Compound, Space group, Method, Remark, Result, measured
Ir3Ni–a-SiO2 interface, -, r2SCAN with HSE06 band edges, a learned potential made the glass; doubtful, p-type SBH 4.58 eV, -
CdP2, Pna21, HSE06 hybrid DFT, -, theoretical smallest direct gap 2.46 eV; theoretical band gap including spin-orbit coupling 2.10 eV, "CdP2 (P43212): band gap = 2.02 eV (single crystal, 293 K); CdP2 (phase not stated): band gap = 2.02 eV"
Mg3ZnTe4, P-43m, DD-RSH-CAM with spin-orbit coupling, -, theoretical energy gap 3.14 eV, -
tetragonal YSi2(101) grown on Ca2Sn(001), -, r2SCAN+rVV10, this method failed a lab check: work of separation, work of interfacial separation 1.26 J/m^2, -
Ru(0001)/1L PtTe2 junction, -, r2SCAN+rVV10, -, unrelaxed work of separation W_sep 1.90 J/m^2; monolayer–substrate separation 2.44 Å; contact work function 5.24 eV; change in E_vac after adding the 2D layer -0.510 eV, -
monolayer ZrNCl on NiSi2(111), -, r2SCAN+rVV10, -, unrelaxed work of separation W_sep 0.264 J/m^2; monolayer–substrate separation 3.31 Å; contact work function 4.57 eV; change in E_vac after adding the 2D layer 0.221 eV, -
Si(100) grown on SrSb2O6(10-12), -, r2SCAN+rVV10, -, work of interfacial separation 2.20 J/m^2; minimum distance across the interface d_min 1.68 Å; interface dipole potential step ΔV 0.869 eV, -
Ge2Sb2Te5(0001)/Rb2TeCl6(111) heterostructure, -, r2SCAN+rVV10 with HSE06 band edges, -, valence band offset of Ge2Sb2Te5 with respect to Rb2TeCl6 2.10 eV; conduction band offset of Ge2Sb2Te5 with respect to Rb2TeCl6 -0.644 eV, -
SrSnO3(001)/BP(110) heterostructure, -, r2SCAN+rVV10 with HSE06 band edges, -, valence band offset of SrSnO3 with respect to BP -3.35 eV; conduction band offset of SrSnO3 with respect to BP -1.73 eV, -
GeBi2Te4 on HfS2, -, r2SCAN+rVV10 with HSE06 band edges, -, conduction band offset of GeBi2Te4 with respect to HfS2 0.0613 eV, -
Bi2O3(010)/AlN(11-20) heterostructure, -, r2SCAN+rVV10 with HSE06 band edges, -, valence band offset of Bi2O3 with respect to AlN 0.401 eV; conduction band offset of Bi2O3 with respect to AlN -2.18 eV, -
Ti6Ge2C (10-11) surface, "P-3m1, trigonal", r2SCAN meta-GGA, -, surface energy γ 1.84 J/m^2, -